DFT-PBEsol gives Cs2PbSnI6 (P4/m) (-2.4% (001) biaxial strain) a volume of 45 Å3/atom. DFT-PBE predicts that GeHf2O6 (C2) has a volume of 22 Å3/atom. DFT (r2SCAN) predicts that BaSrHf2O6 (P4/mmm) has a volume of 14 Å3/atom. PET-MAD-S 1.6 (machine-learned potential) gives PdIn (Pm-3m) (ε_[001] = -0.5%, uniaxial) a volume of 18 Å3/atom. DFT-PBEsol predicts that GaAl2Sb3 (P3m1) has a volume of 29 Å3/atom. DFT-PBE gives TaMo5N6 (C2/m) (at 4 GPa) a volume of 10 Å3/atom. SCAN gives cubic RbCdF3 (Pm-3m) a volume of 17 Å3/atom. DFT-PBEsol gives SiO2 (I41/amd) (+4.5% biaxial strain in the (100) plane) a volume of 9 Å3/atom. Experiment gives unstrained SiO2 (P3221) a volume of 12.56 Å³/atom (298 K, diffraction). EAM (force field) predicts that FePt (R-3m) has a volume of 13 Å3/atom. Experiment gives FePt (P4/mmm) a volume of 13.80 Å³/atom (diffraction). DFT-PBEsol gives Ru3NiCuAl3 (Amm2) (+0.5% biaxial strain in the (001) plane) a volume of 13 Å3/atom. DFT-PBEsol gives ScInAl2N4 (I-4) a volume of 12 Å3/atom. MACE-MPA-0 (machine-learned potential) gives hexagonal WO3 (P6/mmm) a volume of 16 Å3/atom. In the lab, it shows a volume of 14.99 Å³/atom (diffraction). DFT-PBE gives SiGe5 (P3m1) a volume of 23 Å3/atom. DFT-PBEsol predicts that NiAl (R-3m) has a volume of 12 Å3/atom. Experimentally, NiAl (Pm-3m) has a volume of 11.96 Å³/atom (diffraction). GFN1-xTB (tight binding) predicts that W4S3Se4Te (P3m1) (at p = 0.5 GPa) has a volume of 18 Å3/atom. PET-MAD-S 1.6 (machine-learned potential) gives Ga2Al2NP3 (Cm) a volume of 18 Å3/atom. EAM (force field) predicts that FePtPdNi (Pmmm) (-3.6% (001) biaxial strain) has a volume of 13 Å3/atom. DFT-PBEsol predicts that Pt7Si4 (Imm2) (+0.5% (100) biaxial strain) has a volume of 15 Å3/atom. DFT-PBE gives In5AlN6 (R3) (-1.2% (0001) biaxial strain) a volume of 15 Å3/atom. DFT (r2SCAN) gives ZrTaVSi6 (P2) (ε_[010] = -0.75%, uniaxial) a volume of 14 Å3/atom. MACE-MPA-0 (machine-learned potential) gives RuW2NbO8 (Cmmm) (remark: doubtful: it relaxed to a cell whose proportions differ from the given one's by over 8%) a volume of 12 Å3/atom. DFT-PBEsol gives Cs2YAgCl6 (Fm-3m) a volume of 29 Å3/atom. MACE-MPA-0 (machine-learned potential) gives PtNiCu2Al4 (Pmmm) (remark: doubtful: it relaxed to a cell whose proportions differ from the given one's by over 8%) a volume of 13 Å3/atom. DFT-PBEsol gives ScTaAl2 (Pmn21) (-1% biaxial strain in the (001) plane) a volume of 18 Å3/atom. rev-vdW-DF2 predicts that ordered Hf0.5Zr0.5Se2 (C2/m) (+1.5% (100) biaxial strain) has a volume of 26 Å3/atom. DFT-PBEsol gives TaNb2AsO10 (P-4) a volume of 13 Å3/atom. PBE+D3 predicts that α-CsSnI3 (Pm-3m) has a volume of 48 Å3/atom. In experiments on CsSnI3 (Pnma), the volume is 43.59 Å³/atom (300 K, diffraction). DFT-PBE predicts that rutile NbO2 (P4_2/mnm) has a volume of 12 Å3/atom. When NbO2 (I41/a) is measured, the volume is 11.68 Å³/atom (diffraction). DFT-PBEsol predicts that Mg3CdZn2Se6 (P3m1) has a volume of 26 Å3/atom. PBE+D3(BJ) gives ordered NbS1.5Te0.5 (P3m1) a volume of 20 Å3/atom. MACE-MPA-0+D3(BJ) (machine-learned potential) predicts that ordered GaTe0.5S0.5 (P-6m2) has a volume of 26 Å3/atom. SevenNet-0 (machine-learned potential) predicts that BaTiTe2H2 (Pmm2) (+1.5% (100) biaxial strain) has a volume of 21 Å3/atom.